Simulation summary

When NbTaSe5 in I4mm is calculated with MACE-MPA-0 (machine-learned potential), the V/N is 41 Å³ per atom.
When PbSiGe2 in P3m1 (at 3 GPa) is calculated with GGA-PBE, the V/N is 26 Å³ per atom.
When TiFeLa2O6 in P4/mmm (at 1.5 GPa) is calculated with MACE-MPA-0 (machine-learned potential), the V/N is 12 Å³ per atom.
When CuAuO in Cmme is calculated with GGA-PBEsol, the V/N is 15 Å³ per atom.
We ran GGA-PBE on Cd8NaCsP6 in Pmmm and found that its V/N is 26 Å³ per atom.
We ran GGA-PBEsol on AuNi2Ge in Fm-3m (at 3 GPa) and found that its V/N is 13 Å³ per atom.
When PbGe5 in C2/m (-1.5% uniaxial strain along [100]) is calculated with WC, the V/N is 26 Å³ per atom.
We ran GGA-PBEsol on NiCo5Mn2 in P4/mmm (remark: doubtful) and found that its V/N is 10 Å³ per atom.
When Hf2LaKO6 in Amm2 is calculated with GGA-PBEsol, the V/N is 14 Å³ per atom.
We ran CHGNet 0.3.0 (machine-learned potential) on CuAu-I ordered GaInAs2 in P-4m2 and found that its V/N is 27 Å³ per atom.
We ran r²SCAN on delta-WN (-0.5% uniaxial strain along [1-100]) and found that its V/N is 10 Å³ per atom. Experiment gives unstrained WN (P-6m2) a volume of 10.23 Å³/atom (diffraction).
We ran GGA-PBEsol on ScBN2 in Pna21 (at 5 GPa) and found that its V/N is 9 Å³ per atom.